Computed values

We ran hybrid DFT (HSE06) on AlCsTe<sub>2</sub>(100) surface [I4/mcm] (slab thickness = 13.5 Å) and found that its calculated minimum direct energy gap is 2.983 eV.
When C<sub>4</sub>Ta<sub>2</sub>WZr [I-4m2] is calculated with vdW-DF-cx, the density of states within about 0.4 eV of the Fermi energy is 0.370 states/eV per atom.
We ran hybrid DFT (HSE06) on O<sub>4</sub>Rb<sub>4</sub>Rh [C2/m] and found that its formation energy from the elements is -1.14 eV atom⁻¹.
When CsRb2TcO4 [I-42m] is calculated with SG4, the bulk modulus B<sub>0</sub> is 27 GPa.
When Ruddlesden-Popper Ba2SnO4 [I4/mmm] is calculated with rigid-ion Morse (force field), the mean atomic volume is 16.4 Å³/atom. Experiment gives it a volume of 16.17 Å³/atom (diffraction).
We ran DFT-PBEsol on Te-site Se (4-fold site) in Te<sub>3</sub>Tl<sub>2</sub> [C2/m] (1 of 18 replaced) and found that its calculated HOMO-LUMO energy gap ΔE<sub>HL</sub> is 0.000 eV.
We ran PBEsol+SOC on Ag-site Ir in chalcopyrite AgInS<sub>2</sub> [I-42d] (1 of 8 replaced) (remark: doubtful: the moment doesn't fit the electron count, so bands are partly filled on this k-mesh) and found that its net μ<sub>spin</sub> per cell is 1.012 μ_B, its highest spin moment of any atom is 0.511 μ_B and its max. abs. orbital moment on a single atom is 0.198 μ_B.
We ran hybrid DFT (HSE06) on Cs2AgAuCl5F [Fmm2] and found that its directionally averaged hole effective mass (harmonic mean) is 0.776 m_e and its ΔH<sub>mix</sub> relative to Cs<sub>2</sub>AgAuF<sub>6</sub> (I4/mmm) and Cs<sub>2</sub>AgAuCl<sub>6</sub> (I4/mmm) is 2.131 meV per atom.